Simulation summary

## InGaSSe (P6̄m2)
PBE+D3(BJ) results
remark: without LO-TO splitting
highest phonon wavenumber at q = 0 (without LO–TO splitting): 316 cm-1

## MnFePtNi9 (Amm2)
PET-OMat-S (machine-learned potential) results
formation energy: -0.09 eV per atom

## HfGeN₂ (P4/mmm)
SevenNet-0 (machine-learned potential) results
formation energy: -0.54 eV per atom

## Rh (Fm-3m)
DFT (LDA) results
volume: 13.3 A^3/atom
observed: volume 13.75 Å³/atom (diffraction)

## FeCl₃ (ferric chloride), two-dimensional crystal
DFT-r2SCAN results
E_vac − E_CBM: 6.47 eV

## K₂LaAlTe₄ (C2/m)
vdW-DF-cx results
remark: doubtful: it includes the strain energy of another functional's geometry
formation energy: -1.03 eV per atom

## NaLiI₆O₁₆ (P4̄), -1.6% biaxial strain in the (100) plane
DFT-PBE results
remark: doubtful: the cells may differ in a second way, such as a distortion that only some of them made, so their differences needn't come from the stated change
calculated direct band gap: 3.111 eV

## Li₂TaSbO₆ (R3), +2.4% biaxial strain in the (11-20) plane, other dimensions held
DFT-PBEsol results
remark: doubtful
hole effective mass mh* harmonically averaged over directions: 2.391 mₑ
E(ε) − E(0): 12.56 meV per atom

## ZnV₂O₆ (zinc metavanadate) (C2), +0.75% biaxial strain in the (001) plane
DFT-r2SCAN results
electron effective mass m*: 3.97 mₑ

## fluorite calcium fluoride, +2.25% shear strain between [001] and [110]
DFT-r2SCAN results
wavenumber of the lowest-lying optical phonon at the Brillouin zone centre (negative if imaginary): 251.8 cm-1
mean electronic dielectric constant ε∞: 2.192
isotropically averaged refractive index n(λ → ∞): 1.480
observed: unstrained CaF2 (Fm-3m): electronic permittivity 2.04, refractive index 1.43 (typical value)

## WMoO₆ (Pmma), -1% biaxial strain in the (100) plane
PET-OMat-S (machine-learned potential) results
volume: 14.1 A^3/atom

## NbP (I41md), +2% biaxial strain in the (001) plane, other dimensions held
DFT-PBEsol results
average distance from each atom to its closest neighbor: 2.546 Å
shortest Nb–X distance (X in the first shell): 2.546 Å
maximum first-shell Nb–neighbour separation r_max: 2.564 Å

## YScIn₂N₄ (Cm), +3% shear strain between [001] and [010]
optB88-vdW results
remark: doubtful
hole effective mass mh* harmonically averaged over directions: 0.577 mₑ

## TaRu₃ (Pm3̄m), +0.5% uniaxial strain along [110]
LDA (VWN) results
density of states within about 0.2 eV of the Fermi energy: 1.132 states/eV per atom
mean Fermi velocity ⟨vF⟩: 4.772 10⁵ m/s

## Sc2InAlN4 (P2/m)
SevenNet-l3i5 (machine-learned potential) results
formation energy: -1.10 eV per atom

## Cs₂PbGeCl₆ (Fm3̄m)
WC results
remark: doubtful: it includes the strain energy of another functional's geometry
formation energy: -1.47 eV per atom